compound  symmetry  system  method  remark  result  lab value
HfZr3Ge2N2  P3m1  -  MACE-MPA-0 (machine-learned potential)  -  elastic constant C44 98.19 GPa; Poisson's ratio (Hill average) 0.311; longitudinal speed of sound in a polycrystal 5.575 km/s; transverse speed of sound in a polycrystal 2.922 km/s; elastic Debye temperature 388.0 K  -
CdI2-type GeI2  P-3m1  -  HSE06  -  calculated smallest direct gap 2.620 eV  band gap = 2.59 eV (optical measurement)
Nb2ZnC  P63/mmc  +1% biaxial strain in the (10-10) plane  r²SCAN  -  lowest optical phonon at the zone centre (negative if imaginary) 66.16 cm⁻¹  -
Al5As2Sb3  Imm2  -  r²SCAN  -  lowest optical phonon at the zone centre (negative if imaginary) 60.62 cm⁻¹  -
CdIn2SiO6  R3  +2.25% biaxial strain in the (0001) plane  PBEsol  -  static permittivity 16.3  -
Mg5ZnS2Te4  Cm  -  r2SCAN+rVV10  -  energy of formation -1.11 eV/atom  -
TaZrVN3  P-6  on the lattice of TaNbVN3  PBEsol+DMFT  -  largest lasting moment of a d shell in the paramagnet 0.176 μB; largest instantaneous moment of a d shell 1.700 μB; mass enhancement of the quasiparticles 1.157  -
TaAlSeCl4  C2  -  PBEsol  -  energy of formation -0.94 eV/atom  -
w-indium nitride  -  [1-100], [11-20] shear strain component = +3.6%  PBEsol on HSE06 bands+SOC  doubtful  hole mobility at 300 K (mean over directions) 113.7 cm²/(V s)  unstrained InN (wurtzite, P63mc): hole mobility = 30 cm²/(V s) (300 K)
V4As2CN  P-3m1  on the lattice of V4Au2CN  r²SCAN  -  density of states within about 0.2 eV of the Fermi level 1.025 states/eV per atom  -
RbBa2TaO5  Immm  -1.6% (010) biaxial strain  r²SCAN  -  lowest optical phonon at the zone centre (negative if imaginary) 59.45 cm⁻¹; mean electronic relative permittivity 3.884; long-wavelength refractive index (mean over directions) 1.971  -
CsAgHfF6  P312  -  HSE06  -  lattice constant a 6.216 Å; density 4.326 g/cm³; mean distance to the nearest neighbour 2.181 Å; shortest distance from Ag to its first shell of neighbours 2.508 Å; longest distance from Ag to its first shell of neighbours 2.508 Å  -
Y2Au2Zn  Cmmm  -  HSE06  -  density of states within about 0.2 eV of the Fermi level 0.521 states/eV per atom  -
B20 ruthenium monosilicide  -  [110] axis strained uniaxially by +0.5%  PET-MAD-S 1.6 (machine-learned potential)  -  energy relative to the unstrained cell 0.111 meV/atom; uniaxial stress, positive in tension 0.818 GPa  -
geikielite (magnesium titanate)  -  -  DD-r2SCANH  -  calculated band gap 5.95 eV  band gap = 3.7 eV (298 K)
Pb5SSe3Te  I4mm  [001] axis strained uniaxially by -0.75%  GFN1-xTB (tight binding)  without LO-TO splitting  top optical phonon 264 cm-1  -